Computed values

Cs2RbScF6 (space group Fm-3m) by PBEsol => bulk modulus 34 GPa
AlCu5 (space group P2/m) by PBEsol => bulk modulus 155 GPa
C8H18N2Te4 (space group C2/m) by LDA => mean electron effective mass 1.28 m_e
PbB2ZrO6 (space group R-3) by MACE-MPA-0 (machine-learned potential) => formation energy -2.65 eV/atom
InAl4P2As3 (space group Imm2) by SCAN => volume 22.7 Å³/atom
RbNaAg2Se2 (space group C2/m) by r²SCAN => mean electron effective mass 0.52 m_e
chalcopyrite-type CuPN2, -0.8% uniaxial strain along [001] by HSE06 => lattice constant a 4.497 Å, lattice constant c 7.561 Å, density 5.323 g/cm³, mean distance to the nearest neighbour 1.757 Å, shortest distance from N to its first shell of neighbours 1.636 Å, longest distance from N to its first shell of neighbours 1.636 Å; vs lab value: unstrained CuPN2 (I-42d): a = 4.503, c = 7.616 Å (powder X-ray diffraction)
AlBSb2 (space group R3m) by r²SCAN => bulk modulus 69 GPa